First-principles data

Compound  Symmetry  Case  Method  Result  experimental value
W2IrPt  Pmm2, No. 25  -  OFR2  average volume per atom 14.9 Å^3/atom  -
Mg5In  P-62m, No. 189  -  DFT (r2SCAN)  basal-plane resistivity due to electron-phonon scattering at room temperature 7.813 micro-ohm cm; c-axis electron-phonon resistivity at room temperature 8.674 micro-ohm cm; λ 0.385; mean free path of electrons at room temperature 13.45 nm  -
K4LiI5  R-3m, No. 166  -  HISS+SOC  calculated E_gap 4.85 eV  -
3R-molybdenum ditelluride  R3m, No. 160  -  PBE0  calculated minimum direct energy gap 2.132 eV  MoTe2 (P63/mmc): smallest direct gap = 1.06 eV (roughly, as the A exciton's energy, at an unstated temperature, by spectroscopic ellipsometry, on exfoliated multilayer flakes)
aluminum niobate  F-43m, No. 216  -  SevenNet-0 (machine-learned potential)  bulk modulus B_0 88 GPa  -
ZrAl2Ga  I4/mmm, No. 139  -  hybrid DFT (HSE06)  bulk modulus B_0 110 GPa  -
LiS8  P-1  at 6 GPa  optB88-vdW  average volume per atom 18.1 Å^3/atom  -
ScBiO3  Cc  +3% biaxial strain in the (001) plane, other dimensions held  PBE0  calculated minimum direct energy gap 5.142 eV; strain energy 14.63 meV atom⁻¹; mean in-plane stress σ_∥ (positive = tensile) 5.313 GPa  -